Simulation summary

Compound & Symmetry & Functional & Volume per atom [A^3/atom] & experiment \\
\hline
SrHgNpBr6 & P312, no. 149 & r2SCAN+rVV10 & 39.4 & - \\
Na2Pb3Cl8 & C2/m, no. 12 & r2SCAN+rVV10 & 29.3 & - \\
Ba2AuTeSe5 & Cmc2_1, no. 36 & r2SCAN+rVV10 & 28.7 & - \\
BaSm2Ti3O10 & Cmcm, no. 63 & r²SCAN & 12.9 & - \\
LiCaMnCl5 & C2/c, no. 15 & r2SCAN+U+rVV10 & 28.6 & - \\
Ti2Mo4Sn3C3 & C2/c, no. 15 & r²SCAN & 14.8 & - \\
SrAuAs & P-6m2, no. 187 & r2SCAN+rVV10 & 24.4 & - \\
Ca2Ge3O8 & C2/m, no. 12 & r²SCAN & 11.6 & - \\
PdSe2 & Cmce, no. 64 & r2SCAN+rVV10 & 21.1 & PdSe2 (Pbca): volume 21.20 Å³/atom (diffraction) \\
Tl2MnBr4Cl2 & I4/mmm, no. 139 & r2SCAN+U+rVV10 & 27.6 & - \\
Ca2PtZn3 & P63/mmc & r²SCAN & 18.8 & - \\
NiPt2O6 & P-31m & r2SCAN+U & 10.7 & - \\
CuN4S4Cl2 & Pnma, no. 62 & r2SCAN+rVV10 & 18.1 & volume 18.84 Å³/atom (diffraction) \\
SrYMg4 & F-43m, no. 216 & r²SCAN & 28.4 & - \\
La3Zn3Ge & Imm2, no. 44 & r²SCAN & 26.0 & - \\
CsAlP2Se2S5 & C2, no. 5 & r2SCAN+rVV10 & 26.1 & - \\